formula & space group & case & method & V/N [Å3/atom] & observed \\
\hline
In & C2/m & - & LDA & 25.1 & In (I4/mmm): volume 26.14 Å³/atom (diffraction) \\
3R-MoSSe & R3m & +1% uniaxial strain along [11-20] & SevenNet-l3i5+D3(BJ) (machine-learned potential) & 18.3 & - \\
Sc2GaN3 & I4/mmm & - & PET-OMat-S (machine-learned potential) & 11.1 & - \\
CaCdZn2O4 & Amm2 & +3% biaxial strain in the (010) plane & PET-OMat-S+D3(BJ) (machine-learned potential) & 15.4 & - \\
TiNbAlC & P-6m2 & +1% uniaxial strain along [0001] & PBEsol & 14.0 & - \\
WNb6 & Fmmm & -2.4% uniaxial strain along [100] & PBEsol & 17.0 & - \\
Al3P2As & Imm2 & - & PW91 & 22.0 & - \\
InAl2PAs2 & I-4m2 & at 1 GPa & PBEsol & 23.3 & - \\
6H-SiC & P6_3mc & started as P63mc (form 2) & EDIP (force field) & 10.4 & volume 10.36 Å³/atom (6-layer polytype, diffraction) \\
Nb2Ru4CuAl3 & Amm2 & +1.6% biaxial strain in the (010) plane & PBEsol & 14.4 & - \\
Sc3AlN & Pm-3m & - & PBEsol & 16.8 & - \\
Zr12MnCoTe4 & P-62m & +3% biaxial strain in the (0001) plane & SevenNet-0 (machine-learned potential) & 22.1 & - \\